Computed values

La2CuAl7 (space group P4mm); r²SCAN+rVV10; E_form -0.46 eV atom⁻¹
gurimite (barium orthovanadate); revTPSS; computed band gap 3.76 eV; vs experiment: band gap = 3.8 eV (powder, diffuse reflectance)